First-principles data

At the PET-OMat-S (machine-learned potential) level, CaNi2SiAs (I4mm) (remark: without LO-TO splitting) shows an ω_max(Γ) of 339 cm⁻¹.

At the DFT (PBEsol) level, orthorhombic Hf2PbSrO6 (Imm2, No. 44) shows a lattice constant a of 5.784 angstrom, a cell parameter along the b axis of 8.111 angstrom, a c lattice constant of 5.816 angstrom, a density of 9.103 g/cm^3, a mean NN distance of 2.167 angstrom and a mean nearest-neighbour (NN) distance of oxygen for a coordination number of 2 of 2.079 angstrom.

According to r2SCAN+SOC, ScZrRh6 (P4/mmm) has an E_f of -0.69 eV atom⁻¹.

At the PET-OMAD-S (machine-learned potential) level, monoclinic Pt2IrSc3 (C2/m, No. 12) shows a volume of 16.9 A^3/atom.

At the r2SCAN meta-GGA level, trigonal Mg3SSe2 (P3m1, No. 156) shows a CBM effective mass of 0.24 mₑ.

According to PET-OMat-S (machine-learned potential), rhombohedral Al4GaN2As3 (R3m, No. 160) has a Voigt–Reuss–Hill shear modulus of 35.24 GPa, an aggregate Young's modulus Y (VRH) of 92.87 GPa, a C11 of 119.2 GPa, a C12 of 62.10 GPa, a C13 of 53.91 GPa and a C33 of 199.1 GPa.

According to MACE-MPA-0+D3(BJ) (machine-learned potential), trigonal IrBaAsO6 (P312, No. 149) has a C44 of 35.95 GPa, a ν (Hill average) of 0.338, an isotropic aggregate VP of 4.766 km s⁻¹, an isotropic aggregate VS of 2.356 km s⁻¹ and a θD from elastic constants of 321.2 K.

According to DD-r2SCANH, tetragonal bismuth oxyselenide (I4/mmm, No. 139) (P = 2.5 GPa) has a theoretical band gap of 1.30 eV.

At the SCAN level, In4P3Sb (P3m1) (remark: doubtful: it includes the strain energy of another functional's geometry) shows an E_f of -0.26 eV atom⁻¹.

According to HSE06 hybrid DFT, orthorhombic InCu2 (Cmcm, No. 63) (remark: doubtful: it includes the strain energy of another functional's geometry) has an E_f of -0.04 eV atom⁻¹. Measurements on InCu2 (η, P63/mmc) find a formation enthalpy of -24 kJ/mol, or -0.0829 eV/atom.

At the GFN1-xTB (tight binding) level, B3N2P (P3m1) (remark: without LO-TO splitting) shows an ω_max(Γ) of 1042 cm⁻¹.

At the r2SCAN meta-GGA level, Y2Sc2GaN5 (Immm) shows a volume of 12.5 A^3/atom.

At the SevenNet-l3i5 (machine-learned potential) level, Cu3Au-type Ir3V (under uniaxial strain of -1.5% in the [001] direction) shows a lowest zone-center optical phonon frequency (negative if imaginary) of 81.43 cm⁻¹.

At the r2SCAN-L level, HfZrCoNi (Amm2) shows a D(E) averaged from about 0.2 eV below to about 0.2 eV above EF of 0.826 states/eV per atom and an average vF of 2.892 10⁵ m/s.

At the DFT (PBEsol) level, trigonal Zn2AuY3 (P-3m1, No. 164) shows a lattice constant a of 4.991 angstrom, a c lattice constant of 6.120 angstrom, a density of 7.477 g/cm^3, a mean NN distance of 2.999 angstrom and a mean nearest-neighbour (NN) distance of yttrium for a coordination number of 8 of 3.058 angstrom.

According to DD-r2SCANH, CsCuI2 (P4/nmm) has a theoretical lowest direct bandgap of 3.447 eV.

According to r2SCAN meta-GGA, tetragonal Cu2PtIr (P4mm, No. 99) has a volume of 13.2 A^3/atom.

According to r2SCAN meta-GGA, PbCdSn2Se4 (Pmmm) has a theoretical band gap of 0.00 eV.

At the HSE06 hybrid DFT level, tetragonal CuLa2LiO2Se2 (P-4m2, No. 115) (lattice fixed to that of LiLa2CuO2S2) shows a theoretical band gap of 3.12 eV.

According to r2SCAN meta-GGA, tetragonal AlGaSrS4 (P4/nbm, No. 125) (remark: without LO-TO splitting) has an ω_max(Γ) of 488 cm⁻¹.

At the PET-OMAD-S (machine-learned potential) level, monoclinic ScInCu2O4 (C2/m, No. 12) (remark: without LO-TO splitting) shows an ω_max(Γ) of 671 cm⁻¹.

According to DFT (PBEsol), Ta2AgPd3 (Pm) has a bulk elastic modulus of 214 GPa.

According to DFT (PBEsol), tetragonal Ni2TiSi2 (I4/mmm, No. 139) has a bulk elastic modulus of 181 GPa.

According to HSE06+D3, α-nitrogen (Pa-3, No. 205) (remark: without LO-TO splitting) has an ω_max(Γ) of 2557 cm⁻¹. When N (Pa-3) is measured, the highest zone-centre phonon is 2328 cm⁻¹ (Raman).